{"formula": "SnGaIrCa", "sg": "Cmc21, No. 36", "case": "under an applied pressure of 1 GPa", "xc": "DFT (r2SCAN)", "remark": "doubtful", "longest Ga bond length in the first coordination shell [Å]": 3.231}
{"formula": "GaCsSe3", "sg": "Cc, No. 9", "xc": "DFT (r2SCAN)", "volume per atom [Å^3/atom]": 34.2, "observed": "GaCsSe3 (P21/c): volume = 32.34 Å³/atom (diffraction)"}
{"formula": "Nb5W4Co", "sg": "P4/mmm", "xc": "N12", "remark": "not the ground state; doubtful", "D(E) averaged from about 0.2 eV below to about 0.2 eV above EF [states/eV per atom]": 0.808}
{"formula": "coesite (SiO2)", "case": "(100)-plane biaxial strain: +1%", "xc": "DFT (PBEsol)", "electron effective mass m* [m_e]": 0.47, "observed": "SiO2 (amorphous): electron mass = 0.5 m_e (film, tunnelling effective mass, thermally grown thin oxide, Fowler-Nordheim tunnelling)"}
{"formula": "Ca2Ag2MnNi7", "sg": "Pm", "xc": "MACE-MPA-0 (machine-learned potential)", "lowest zone-center optical phonon frequency (negative if imaginary) [1/cm]": 82.84}
{"formula": "CrNaO2", "sg": "C2/m, No. 12", "xc": "DFT (PBEsol)", "volume per atom [Å^3/atom]": 10.0}
{"formula": "Zn3MgSr4Ge4", "sg": "Imm2, No. 44", "xc": "hybrid DFT (HSE06)", "calculated Eg [eV]": 0.00}
{"formula": "Ga2In2MgSr", "sg": "P-3m1, No. 164", "xc": "DFT (r2SCAN)", "D_calc [g/cm^3]": 5.458, "mean NN distance [Å]": 2.963, "a-axis lattice constant [Å]": 4.822, "c lattice constant [Å]": 7.268, "average distance from the In site to its 7 nearest neighbors [Å]": 2.970}